- YSc2In3N6 [I4mm]: PET-OMAD-S (machine-learned potential) formation energy -0.89 eV/atom
- ZrHfO4 [P-4m2], at 12 GPa: PET-OMAD-S (machine-learned potential) lowest optical phonon frequency at Γ (imaginary shown as negative) 138.2 cm^-1
- Si2CN4 [Aea2], (001) biaxial strain, ε = +2%: PBE (remark: doubtful) me* 1.12 m_0
- TaVO5 [Cm], uniaxial strain ∥ [100]: +1.5%: PBE me* 3.25 m_0
- Zn7S5Se2 [I-4m2]: PBE+D3 formation energy -0.75 eV/atom
- NiAs-type NiTe [P6_3/mmc]: PBEsol DOS within ~0.2 eV of EF 0.552 states/eV per atom, avg. Fermi velocity vF 5.255 10⁵ m/s
- PtLiSi [F-43m]: MACE-MPA-0 (machine-learned potential) (remark: without LO-TO splitting) ω_max(Γ) 424 cm^-1
- RuMo2Al [Fm-3m]: PBEsol DOS within ~0.2 eV of EF 1.238 states/eV per atom, avg. Fermi velocity vF 3.421 10⁵ m/s, intraband plasma frequency ωp (isotropic average) 5.538 eV, (ρλ)_avg over directions 6.786 10⁻¹⁶ Ω m²
- PdNiGe2 [Pmc21], -1.5% uniaxial strain along [010]: SevenNet-l3i5 (machine-learned potential) elastic strain energy 0.628 meV/atom, uniaxial stress σ (positive in tension) -0.871 GPa
- FeAl [Pm-3m], -0.8% biaxial strain in the (001) plane: r²SCAN net magnetic moment μ 0.40 Bohr magnetons per atom
- HfCoGa5 [P4/mmm], +0.5% biaxial strain in the (001) plane: MACE-MPA-0 (machine-learned potential) volume per atom 16.1 Å³/atom
- Sb10Te3 [R-3m], +3% (0001) biaxial strain, out-of-plane dimension fixed: PBE DOS within ~0.4 eV of EF 0.185 states/eV per atom
- Ga2AlSb3 [Imm2], at 4.5 GPa: PBE0@PBE theoretical smallest valence-to-conduction band gap at the same k-point 2.051 eV
- ordered PbS0.5Se0.5 [R-3m]: PW91 formation energy -0.64 eV/atom
- KPbCl3 [Pm-3m]: LDA volume per atom 33.1 Å³/atom
- Bi2Te3, sheet, +0.5% biaxial strain in its plane: PBE theoretical bandgap 0.88 eV
- SbSeBr [Pnma]: GW (G0W0 from PBE) (remark: doubtful: the step to a band edge, which was taken from another method's bands, may not hold here) theoretical smallest valence-to-conduction band gap at the same k-point 2.104 eV
- rock-salt PbSe [Fm-3m], -0.8% biaxial strain in the (001) plane: HSE06 theoretical smallest valence-to-conduction band gap at the same k-point 0.831 eV [lab value: unstrained PbSe (rocksalt, Fm-3m): smallest direct gap 0.29 eV (300 K)]
- PbAs2Ta2O9 [I4/mmm]: MACE-MPA-0 (machine-learned potential) formation energy -2.05 eV/atom
- InGa2N3 [C222]: PET-OMat-S+D3(BJ) (machine-learned potential) (remark: without LO-TO splitting) ω_max(Γ) 641 cm^-1
- HfZrSnS6 [P3m1], (0001) biaxial strain, ε = +2.25%: PET-OMat-S+D3(BJ) (machine-learned potential) volume per atom 22.6 Å³/atom
- PtSn4 [Ccce]: PBEsol DOS within ~0.2 eV of EF 0.315 states/eV per atom
- InGa5Se4S2 [Cm], +2.4% biaxial strain in the (100) plane: PBE+D3(BJ) lattice parameter a 15.96 Å, cell parameter along the b axis 3.856 Å, c lattice constant 12.10 Å, mass density 4.698 g/cm3, mean nearest-neighbour (NN) spacing 2.437 Å, minimum distance from In to its nearest neighbors 2.525 Å
- ordered Ta1.5Nb1.5Pb [R32]: LAK DOS within ~0.2 eV of EF 1.011 states/eV per atom
- Hf2Ti3CN4 [R-3m]: LDA (remark: doubtful: it includes the strain energy of another functional's geometry) formation energy -2.14 eV/atom
- Au2Na [Fd-3m]: r²SCAN volume per atom 20.2 Å³/atom [lab value: volume 20.16 Å³/atom (diffraction)]
- FeCoMn2B4 [Pm]: r²SCAN net magnetic moment μ 0.68 Bohr magnetons per atom
- TaNbN2 [P3m1], +1% uniaxial strain along [11-20]: PET-MAD-S 1.6 (machine-learned potential) volume per atom 10.7 Å³/atom
- wurtzite BP, (0001) biaxial strain, ε = +1%: GFN1-xTB (tight binding) theoretical smallest valence-to-conduction band gap at the same k-point 2.594 eV [lab value: BP (F-43m): smallest direct gap 4.25 eV (film, photo- and electroreflectance)]
- CO2 [P6_222]: PBEsol theoretical smallest valence-to-conduction band gap at the same k-point 6.288 eV
- ordered Sc0.5In0.5N [R-3m]: r²SCAN bulk modulus B 200 GPa
- VMo2N3 [R32]: PBE mass density 8.136 g/cm3, mean nearest-neighbour (NN) spacing 2.134 Å, lattice parameter a 4.913 Å, c lattice constant 8.343 Å, average of the 6 shortest interatomic distances from the Mo site 2.153 Å